DFT results

Calculations on ScAlO3 [R32] with HSE yield a calculated band gap of 6.35 eV.
With PBE+D3(BJ), we obtain for neutral antisite Al on the In sublattice in HgInAlTe4 [I-4, No. 82] (35-atom cell, from the pure elements) a defect formation enthalpy ΔHf of -0.20 eV.
With LDA, we obtain for 6H-CdI2 [P3m1, No. 156] a V/N of 33.4 Å^3/atom. In the lab, CdI2 (R-3m) shows a volume of 35.47 Å³/atom (diffraction).
Calculations on a (100)-oriented PtNiSi2 surface [Pmn21, No. 31] (7.0 Å film) with GGA-PBEsol yield a density of states N(E) averaged over approximately EF ± 0.2 eV of 0.433 states/eV per atom.
Calculations on a (010)-oriented Zr3TiN2 surface [Amm2, No. 38] (7.7 Å film) with r²SCAN yield an electron work function of 3.34 eV.
With GGA-PBE, we obtain for Ge2STe [Cm] a minimum interatomic distance of 2.499 Å.
With PET-OMat-S (machine-learned potential), we obtain for neutral antisite Ge on the Si sublattice (next to 3 Ge, 2 Si and 5 W) in WGeSi [Fmm2, No. 42] (27-atom cell, from the pure elements) a defect formation enthalpy ΔHf of 0.58 eV.
With HSE, we obtain for PbCdSSe [R3m, No. 160] a calculated maximum bandgap in the neighbourhood of the Fermi energy of 1.820 eV and a calculated energy gap between occupied and unoccupied states of 1.820 eV.
Calculations on TiGeSi [Fdd2, No. 43] with GGA-PBEsol yield a V/N of 14.6 Å^3/atom.
With rev-vdW-DF2, we obtain for rhombohedral CrBr3 a V/N of 26.3 Å^3/atom. Experiment gives it a volume of 25.74 Å³/atom (diffraction).
With GGA-PBEsol, we obtain for a (110) surface slab of PtAgCuZn (about 9 Å thick (on the ordered crystal's own axes)) a density of states N(E) averaged over approximately EF ± 0.2 eV of 0.361 states/eV per atom.
With HSE06+D3(BJ), we obtain for zincblende ZnS [F-43m, No. 216] a calculated band gap of 3.48 eV. In the lab, ZnS (F-43m) shows a band gap of 3.6 eV (β, 0 K).
Calculations on YIn2Ga9N12 [P1] with GGA-PBE yield a V/N of 12.9 Å^3/atom.
Calculations on a (11-20)-oriented CdHgTe2 surface [R3m, No. 160] (9.2 Å film) with LAK (remark: doubtful: it includes the strain energy of another functional's geometry) yield a surface energy σ of 0.20 J/m2.
With SevenNet-l3i5 (machine-learned potential), we obtain for Nb3CN2 [P-6m2, No. 187] a frequency of the lowest Γ-point optical mode (negative values denote imaginary frequencies) of 131.8 cm-1.
With PBE+D3(BJ), we obtain for ZrSSe [P3m1, No. 156] a calculated band gap of 0.41 eV. Experimentally, ZrSSe (P-3m1) has a band gap of 1.46 eV (single crystal, n-type, approximate).
With GGA-PBEsol, we obtain for InGaAl4P6 [P3m1, No. 156] a mean electronic dielectric constant ε∞ of 9.089.
With HSE, we obtain for Ni2AlO4 [I41/amd, No. 141] (remark: not the ground state) a maximum local spin moment of 1.475 μB.
Calculations on a Ti dopant on a W site (site 1 of 7) in TaW7N8 [Pm, No. 6] (1 in 14) with r²SCAN yield a lattice parameter a of 5.733 Å, a unit-cell parameter b of 2.865 Å, a lattice parameter c of 9.942 Å, an average nearest-neighbor distance at the 6-coordinate dopant site of 2.176 Å and a ΔV/V (per-atom volumes) of -0.508 %.
With LDA, we obtain for a 2D form of HgGeBr3Cl3 (remark: doubtful: it includes the strain energy of another functional's geometry) a ΔE_mix vs. isostructural 2D HgGeCl6 and 2D HgGeBr6 of -1.291 meV per atom.
Calculations on WGe2 [I4/mmm, No. 139] with optB86b-vdW yield a density of states N(E) averaged over approximately EF ± 0.2 eV of 0.292 states/eV per atom and a mean magnitude of the group velocity on the Fermi surface of 4.525 10⁵ m/s.
Calculations on the (110) surface of K2MgMnF6 [C2/m] (9.3 Å film) with GGA-PBE yield a magnetization M of 0.50 Bohr magnetons per atom.
With GGA-PBE, we obtain for a (110)-oriented AuCdSb surface [F-43m, No. 216] (4.7 Å film) a surface energy σ of 0.45 J/m2.
With GGA-PBEsol, we obtain for neutral antisite Hf on the Zr sublattice (site 3 of 3) in Hf2Zr3MoN6 [Pm, No. 6] (24-atom cell) a density of states N(E) averaged over approximately EF ± 0.4 eV of 0.374 states/eV per atom.